Simulation summary

Al2GaIn2P5 in #8, neutral In_Al center (site 1 of 2), simulation box of 30 atoms / LDA / calculated largest gap near E_F: 0.906 eV / calculated occupied-unoccupied gap: 0.906 eV
InN3Sc2 in #164 / r2SCAN+rVV10 / calculated largest gap near E_F: 1.422 eV / calculated occupied-unoccupied gap: 1.422 eV
Cd4S3Se in P3m1 / HSE06 / calculated largest gap near E_F: 1.802 eV / calculated occupied-unoccupied gap: 1.802 eV
calcite-type BGaO3, Si_B center, 1 of 8 replaced / PBEsol / calculated largest gap near E_F: 3.677 eV / calculated occupied-unoccupied gap: 0.000 eV
monoclinic C2Ca-II, N_C center, N doping level: 25% / mBJ / calculated largest gap near E_F: 2.261 eV / calculated occupied-unoccupied gap: 0.000 eV
MoSSe in #187, neutral Se_i center, simulation box of 36 atoms / PBE0 / calculated largest gap near E_F: 1.232 eV / calculated occupied-unoccupied gap: 1.232 eV [experimental value: MoSSe (P3m1): optical gap 1.68 eV (film, 1 layer, photoluminescence)]
hexagonal La2O3, neutral Va_O center (6-fold site), biaxial ε_∥ = +1.5% on (0001), 30 atoms/cell / LDA / calculated largest gap near E_F: 2.954 eV / calculated occupied-unoccupied gap: 0.175 eV [experimental value: undoped La2O3 (P-3m1): band gap 6.0 eV]
Al4As5Ga2P in #156 / PBE / calculated largest gap near E_F: 1.096 eV / calculated occupied-unoccupied gap: 1.096 eV
AlAsIn2P2 in #44 / r²SCAN / calculated largest gap near E_F: 1.515 eV / calculated occupied-unoccupied gap: 1.515 eV
AlGa5N6 in #8 / mBJ / calculated largest gap near E_F: 3.408 eV / calculated occupied-unoccupied gap: 3.408 eV
Ge2N4Sn in #74 / HSE06 / calculated largest gap near E_F: 1.718 eV / calculated occupied-unoccupied gap: 1.718 eV
MgO2Zn in #12, neutral Mg_Zn center, simulation box of 32 atoms / AM05 / calculated largest gap near E_F: 2.245 eV / calculated occupied-unoccupied gap: 2.245 eV [experimental value: Mg0.5Zn0.5O (alloy): band gap 4.5 eV (film, metastable solid solution)]
As3Ga5P2 in #160 / B3LYP / calculated largest gap near E_F: 1.991 eV / calculated occupied-unoccupied gap: 1.991 eV [experimental value: GaAs0.6P0.4 (alloy, F-43m): band gap 1.91 eV (300 K)]
HfZr2SiO8 in I-4 / HSE06@PBE / calculated largest gap near E_F: 6.202 eV / calculated occupied-unoccupied gap: 6.202 eV
zinc blende InP, As_P center, 1 of 16 replaced / HSE06@PBE / calculated largest gap near E_F: 1.030 eV / calculated occupied-unoccupied gap: 1.030 eV [experimental value: undoped InP (cubic (-43m), F-43m): band gap 1.35 eV]
Bi2SeTe2, neutral Te_Se center in a sheet, -1% in-plane biaxial strain, 35-atom supercell / PBEsol / calculated largest gap near E_F: 0.898 eV / calculated occupied-unoccupied gap: 0.898 eV
AlGa2P3 in I-4m2, neutral Al vacancy, 30-atom cell / HSE06+D3(BJ) (remark: doubtful: the moment doesn't fit the electron count, so bands are partly filled on this k-mesh) / calculated largest gap near E_F: 1.446 eV / calculated occupied-unoccupied gap: 0.000 eV / total spin magnetic moment of the cell: 2.75 μB / max. atomic spin moment m_s: 0.256 μB
NaO2Sb in #15, neutral Va_Sb center, simulation box of 32 atoms / LAK / calculated largest gap near E_F: 2.475 eV / calculated occupied-unoccupied gap: 0.000 eV
C6Si5Sn in #8 / PBE+D3(BJ) / calculated largest gap near E_F: 1.368 eV / calculated occupied-unoccupied gap: 1.368 eV
Ga4SSeTe2 in #156, Si_Ga center (site 3 of 8), Si doping level: 12.5% / HSE06 (remark: doubtful: the moment doesn't fit the electron count, so bands are partly filled on this k-mesh) / calculated largest gap near E_F: 0.297 eV / calculated occupied-unoccupied gap: 0.000 eV / total spin magnetic moment of the cell: 0.623 μB / max. atomic spin moment m_s: 0.091 μB
C in #166, N_C center, 1-in-32 doping, with +0.5% equibiaxial strain parallel to (111) / GFN1-xTB (tight binding) / calculated largest gap near E_F: 4.598 eV / calculated occupied-unoccupied gap: 0.000 eV [experimental value: undoped C (diamond, Fd-3m): band gap 5.3 eV (298 K)]
wurtzite GaP in P63mc, Sn substituting for P, 1 in 18 / PBEsol / calculated largest gap near E_F: 0.855 eV / calculated occupied-unoccupied gap: 0.000 eV [experimental value: GaP (P63mc): band gap 2.19 eV (nanostructure, film, 10 K, photoluminescence excitation)]
Ge2Si in Cm / HSE06 / calculated largest gap near E_F: 1.100 eV / calculated occupied-unoccupied gap: 1.100 eV
WSSe, neutral W vacancy in a sheet, 36-atom cell / LDA / calculated largest gap near E_F: 0.813 eV / calculated occupied-unoccupied gap: 0.094 eV
O4SiSn in #113 / PBE / calculated largest gap near E_F: 1.781 eV / calculated occupied-unoccupied gap: 1.781 eV
BP in #44, neutral Va_P center, biaxial ε_∥ = -1.2% on (110), 32 atoms/cell / HSE06 / calculated largest gap near E_F: 1.132 eV / calculated occupied-unoccupied gap: 0.000 eV / total spin magnetic moment of the cell: 1 μB / max. atomic spin moment m_s: 0.192 μB [experimental value: undoped BP (F-43m): band gap 2.1 eV (indirect)]
cubic perovskite O3SiSr, neutral Va_O center, simulation box of 40 atoms / PBE0@PBE / calculated largest gap near E_F: 2.799 eV / calculated occupied-unoccupied gap: 2.799 eV
M'-O4TaY in #13, neutral Va_Y center, simulation box of 24 atoms / HSE06@PBE / calculated largest gap near E_F: 3.408 eV / calculated occupied-unoccupied gap: 0.966 eV / total spin magnetic moment of the cell: 3 μB / max. atomic spin moment m_s: 0.311 μB [experimental value: O4TaY (P2/c): optical gap 5.1 eV (at an unstated temperature, from absorption and luminescence, on a powder)]
Mg2O5Zn3 in #8, neutral Mg_Zn center (site 1 of 3), simulation box of 30 atoms / PBEsol / calculated largest gap near E_F: 1.669 eV / calculated occupied-unoccupied gap: 1.669 eV [experimental value: Zn0.6Mg0.4O (alloy, wurtzite, P63mc): optical gap 4.35 eV (film, 298 K, approximate, excitonic absorption edge, barrier layers, optical transmittance)]
InN8ScY6 in #12, Zr_Y center (site 2 of 3), 1 of 12 replaced / r²SCAN / calculated largest gap near E_F: 0.888 eV / calculated occupied-unoccupied gap: 0.000 eV
Hf7O16Sr2 in #148, Nb_Hf center (6-fold site), 1 of 7 replaced / HSE06@PBE / calculated largest gap near E_F: 4.248 eV / calculated occupied-unoccupied gap: 1.601 eV / total spin magnetic moment of the cell: 1 μB / max. atomic spin moment m_s: 0.650 μB
Li2NaPS4 in #82 / HSE06@PBE / calculated largest gap near E_F: 3.554 eV / calculated occupied-unoccupied gap: 3.554 eV